Calculated properties

Compound & Space group & measured & Theory & Clamped-ion permittivity ε∞ computed with the r2SCAN functional \\
\hline
ordered Na0.5Li0.5SnBr1.5Cl1.5 & #146 & - & r2SCAN & 3.79 \\
CdRh2S4 & #227 & - & r2SCAN & 11.43 \\
RbTaN2 & #33 & - & r2SCAN & 5.27 \\
GaAlSe3 & #9 & - & r2SCAN & 6.29 \\
CsPbBi & #20 & - & r2SCAN & 11.48 \\
LiAg2SbSeS3 & #14 & - & r2SCAN & 6.54 \\
BaNiP2 & #51 & - & r2SCAN & 11.43 \\
rhombohedral indium monoselenide & - & electronic permittivity 7.34 (layered, in the basal plane, reflectivity) & r2SCAN & 7.23 \\
NdLuSc2O6 & #11 & - & r2SCAN & 4.46 \\
LaAlN2 & #152 & - & r2SCAN & 6.22 \\
In4S3 & Pnnm & - & r2SCAN & 9.85 \\
PbHgSe2 & #156 & - & r2SCAN & 11.99 \\
Rb2PbO3 & #36 & - & r2SCAN & 3.45 \\
Cs8Zn3BeTi4O16 & Pm & - & r2SCAN & 3.13 \\
HfSnO4 & #47 & - & r2SCAN & 4.22 \\
Hf2(CN2)N2 & #164 & - & r2SCAN & 5.95 \\